PET-OMat-S (machine-learned potential) predicts that Co₃AgPt₂Sb₆ in R3̄, no. 148 has a modulus of rigidity (Hill average) of 44.87 GPa, a Young's modulus E in the Hill approximation of 118.6 GPa, a c11 of 163.0 GPa, a c12 of 84.43 GPa, a c13 of 77.32 GPa and a c33 of 196.3 GPa. rVV10 gives C2H6Cd in P21/c (+2.25% shear strain between [010] and [100]) a calculated minimum direct energy gap of 3.547 eV. PET-MAD-S 1.6 (machine-learned potential) predicts that BaSrAgSb in F4̄3m, no. 216 has a lowest zone-centre optic mode frequency (negative when imaginary) of 65.16 1/cm. r²SCAN predicts that tetragonal spinel ZnV₂O₄ (at 6 GPa) has a DOS within ~0.4 eV of EF of 0.448 states/eV per atom and a largest on-site spin moment of 1.663 Bohr magnetons. In experiments on ZnV2O4 (I41/amd) at ambient pressure, the ordered moment is 0.65 μB (for V, 1.8 K, neutron powder diffraction). GGA-PBEsol predicts that Y2Co2O5 in P42/m has a B0 of 172 GPa. PBE+U gives HgNi₂O₄ in Fd3̄m, no. 227 a magnetic moment per atom of 0.29 μB per atom. BEEF-vdW gives PdAu₄ in Immm, no. 71 a formation enthalpy of -0.06 eV/atom. HSE predicts that chalcopyrite CuAlS₂ has a calculated band gap of 3.19 eV. Experimentally, it has a band gap of 3.49 eV (chalcopyrite). GGA-PBEsol predicts that Fe₂Co₂Al₃Si in P4mm, no. 99 has a DOS within ~0.4 eV of EF of 0.643 states/eV per atom, a spin polarisation near the Fermi level of -14.09 %, a largest on-site spin moment of 0.472 Bohr magnetons and an E − E(P4/mmm order, 8% unlike pairs) of -14.67 meV per atom. r²SCAN predicts that LaTlS₂ in R3̄m, no. 166 (in the unit cell of LaTlSe₂) has a reciprocal of the direction-averaged inverse hole effective mass of 0.525 m₀, a modulus of rigidity (Hill average) of 17.39 GPa, a Young's modulus E in the Hill approximation of 43.07 GPa, a c11 of 62.92 GPa and a c12 of 16.70 GPa. GGA-PBEsol gives Sr₃V₂O₈ in C2/m, no. 12 (remark: doubtful: it relaxed to a cell whose proportions differ from the given one's by over 8%) a volume of 13.9 Å³ per atom. When Sr3V2O8 (R-3m) is measured, the volume is 14.10 Å³/atom (diffraction). r²SCAN predicts that Hf₂MoPb in P4/mmm, no. 123 has a volume of 20.3 Å³ per atom. MS1 predicts that Ga₂TeSe in P3m1, no. 156 (ordered, space group P3m1, 33% unlike pairs) (remark: doubtful: it includes the strain energy of another functional's geometry) has an E − E(P6̄m2 order, 33% unlike pairs) of 1.258 meV per atom. DFT-LDA predicts that CrPt₂Al in P4/mmm, no. 123 (in the unit cell of CrPt₂Ga) has a DOS within ~0.4 eV of EF of 0.560 states/eV per atom and a largest on-site spin moment of 3.155 Bohr magnetons. optB88-vdW gives Cd₃ZnS₂Te₂ in R3m, no. 160 a calculated band gap of 0.00 eV. r²SCAN gives NiGe₂ in Cmce, no. 64 (ε_biax = -1% in the (010) plane) a DOS within ~0.4 eV of EF of 0.347 states/eV per atom and a ⟨σ∥⟩ (tension positive) of -2.342 GPa.